DFT results

Formula & Space group & Case & measured & Method & Remark & Result \\
\hline
orthorhombic Ga₃In₂P₃O₃ & Pmm2 & - & - & DFT-r2SCAN & - & reciprocal of the direction-averaged inverse hole effective mass 0.281 m_e \\
AlB2-type CaSi2 & P6/mmm & at 2.5 GPa & CaSi2 (layered Zintl phase, R-3m) at ambient pressure: highest zone-centre phonon = 415 cm⁻¹ (powder, Raman spectroscopy) & DFT-r2SCAN & without LO-TO splitting & highest optical phonon frequency at Γ 454 cm^-1 \\